First-principles data

| compound | space group | system | lab value | functional | remark | result |
|---|---|---|---|---|---|---|
| Ba2Sr3CaB4O12 | P2/m, No. 10 | - | - | an estimate of Ce³⁺'s light (r²SCAN+U ΔSCF and a learned potential's force constants) | - | estimated Stokes shift of Ce³⁺ 0.49 eV; estimated width of each of Ce³⁺'s two emission bands at 300 K 297 meV |
| TaScN | P4/nmm, No. 129 | - | - | DFT (r2SCAN) | - | energy of formation -1.30 eV per atom |
| Zn2Cd2Cu2GeS7 | Imm2, No. 44 | - | - | DFT (r2SCAN) | - | electronic permittivity by r2SCAN 9.79 |
| BaZn2(AsO4)2 | P21/c | - | - | DFT (r2SCAN) | - | bulk modulus 55 GPa |
| zirconium titanate | I-4m2, No. 119 | - | ZrTiO4 (orthorhombic, Pbcn): density 5.06 g/cm³ | r²SCAN+rVV10 | - | density 4.40 g/cm³; energy above competing phases 78 meV/atom; cohesive energy 7.23 eV/atom |
| Sn2Zn5Cu4Na | P4/mbm, No. 127 | (001) facet, slab: large | - | the study of adsorption in BEEF-vdW (on RPBE's structures) | - | spread of the adsorption energy of H over BEEF-vdW's ensemble 0.16 eV |
| PtNi2B3 | Cmcm, No. 63 | - | - | DFT (r2SCAN) | - | energy of formation -0.07 eV per atom |
| PtZn2O4 | P2/c, No. 13 | - | - | DFT (r2SCAN) | - | net moment 0.00 μB per atom |
| AlRh2Ni2NaKSi3 | P4mm, No. 99 | - | - | DFT (r2SCAN) | - | energy of formation -0.48 eV per atom |
| Ta4Hf4Si9As3SeS3 | P4mm, No. 99 | - | - | DFT (r2SCAN) | - | mean surface energy of the equilibrium shape 0.59 J/m²; share of the equilibrium shape on its main form of face 75 %; flatness of the equilibrium shape 6.24; elongation of the equilibrium shape 1; sphericity of the equilibrium shape 0.56; formation energy of a 5 nm particle -0.721 eV per atom |
| AlSi2AsTe6 | R3, No. 146 | - | - | DFT (r2SCAN) | - | shear modulus 13 GPa; Young's modulus 33 GPa |
| TaRhO4 | I41md, No. 109 | - | - | DFT (r2SCAN) | - | net moment 0.00 μB per atom |
| B4As3P | I-42m, No. 121 | (101) facet | - | DFT (r2SCAN) | may be polar | surface energy 1.88 J/m² |
| Cu28SiO4 | P-43m, No. 215 | - | - | DFT (r2SCAN) | - | net moment 0.00 μB per atom |
| chrysoberyl (beryllium aluminate) | - | - | formation enthalpy -2301 kJ/mol (298 K) | r²SCAN+rVV10 | - | energy of formation -3.29 eV per atom |
| PdRb2GeO4 | P-1, No. 2 | (01-1) facet | - | DFT (r2SCAN) | perhaps lowered by a distortion | surface energy 0.61 J/m² |